Calculated properties

EAM (force field) predicts that CoNiCu2 (Pmmm) has a V/N of 11 Å3/atom.
PBEsol predicts that Ir₃WO₈ (C2/m) ((100) in-plane biaxial strain of -0.75%) has a V/N of 11 Å3/atom.
PBE+U gives Sm₂Eu₃Sb₃ (P6₃/mcm) a V/N of 33 Å3/atom.
LDA gives LaAgO₂ (R3̄m) a V/N of 15 Å3/atom.
r2SCAN predicts that SiC₂ (P3̄m1) has a V/N of 9 Å3/atom.
LDA gives NiSb (P63/mmc) (started as wurtzite) a V/N of 20 Å3/atom.
LDA gives IrSrPb₂O₆ (Fm3̄m) a V/N of 14 Å3/atom.
vdW-DF2 predicts that MoWTe₄ (P3̄m1) has a V/N of 30 Å3/atom.
LDA predicts that Zr₂HfO₆ (Immm) (at a pressure of 5 GPa) has a V/N of 10 Å3/atom.
PBE gives InLiS (P4/mmm) a V/N of 22 Å3/atom.
r2SCAN predicts that Ni4Si3Ge (Pm) has a V/N of 12 Å3/atom.
As measured, SnO2 (P42/mnm) has a volume of 11.91 Å³/atom (diffraction). LDA predicts that rutile SnO₂ (P4₂/mnm) has a V/N of 12 Å3/atom.
PBEsol predicts that SnMn₆GeC₂ (P4/mmm) has a V/N of 11 Å3/atom.
PBEsol predicts that Zn₂GeGa₅ (P3m1) has a V/N of 20 Å3/atom.
PET-OMat-S (machine-learned potential) predicts that Au3Ag2Sn (C2/m) has a V/N of 19 Å3/atom.
PBEsol gives GaAlNP (P3m1) a V/N of 15 Å3/atom.